Compound  Symmetry  Case  Functional  Result  lab value
WTc3N3Cl9  Cm, #8  -  r2SCAN+U+rVV10  ρ_calc 4.24 g/cm3; formation energy with respect to competing phases 58 meV per atom  -
Ba2SrZr3O9  P6_3/m, #176  -  r²SCAN  cell volume per atom 15.2 A^3/atom  -
TiTa4N5  P6_3/mmc, #194  -  r²SCAN  ρ_calc 13.31 g/cm3; formation energy with respect to competing phases 44 meV per atom; cohesive energy 7.48 eV/atom; Fermi-level density of states 0.17 per eV per atom  -
Os  P63/mmc  -  r²SCAN  ρ_calc 22.54 g/cm3; cohesive energy 8.12 eV/atom; Fermi-level density of states 0.58 per eV per atom  density = 22.61 g/cm³ (wrought metal), cohesive energy = 787 kJ/mol (sublimation enthalpy at 298 K)
Lu2CdSe4  Fd-3m  gap: G0W0, wavelength: 589, thickness: 500  an independent-particle absorption spectrum (r2SCAN+rVV10, shifted to G0W0's gap)  calculated absorption onset relative to the band gap 0.07 eV; refractive index at a wavelength of 589 nm 2.63; optical anisotropy Δn (589 nm) 0.000  -
chromium mononitride  Pm-3n, #223  -  r²SCAN  total magnetic moment per atom 0.00 μ_B/atom  -
BaZnAsF  P4/nmm  -  r2SCAN+rVV10  total magnetic moment per atom 0.00 μ_B/atom  -
RbCuF4  Cmcm, #63  -  r²SCAN  E_form -2.16 eV/atom  -
ScNbI7  C2/m, #12  -  r2SCAN+rVV10  total magnetic moment per atom 0.00 μ_B/atom  -
NaTi2O4  Cmcm  -  r²SCAN  ρ_calc 4.24 g/cm3; formation energy with respect to competing phases -17 meV per atom; cohesive energy 6.14 eV/atom; Fermi-level density of states 0.22 per eV per atom  -
calcite-type cadmium(II) carbonate  -  -  r2SCANh  cell volume per atom 11.4 A^3/atom  volume = 11.39 Å³/atom (diffraction)
Mn2FeMoO6  R3, #146  -  r2SCAN+U  maximum local magnetic moment 4.09 μ_B; saturation magnetization 0.63 T; ferromagnetic stabilization energy relative to the lowest competing magnetic order -94 meV per magnetic atom  ordered moment = 3.8 μB (for Mn, 10 K, powder neutron diffraction)
RbLuMg2Se4  R-3m, #166  -  GW (G0W0@r2SCAN)  calculated bandgap 3.99 eV  -
Mn3FeIr6  Pmma, #51  -  r²SCAN  total magnetic moment per atom 0.00 μ_B/atom  -
LiYSe2  R-3m, #166  -  GGA-PBE  E_form -1.72 eV/atom  -
rubidium tetraiodozincate  P2_1/m, #11  -  r2SCAN+rVV10  total magnetic moment per atom 0.00 μ_B/atom  -